Experimentally, unstrained TiCdO3 (Pnma) has a band gap of 2.8 eV (powder, diffuse reflectance). When perovskite TiCdO3 (space group No. 62) (ε_[001] = -0.8%, uniaxial) is calculated with evGW0@r²SCAN, the theoretical smallest direct gap is 3.840 eV and the median energy of the optical transitions is 7.117 eV.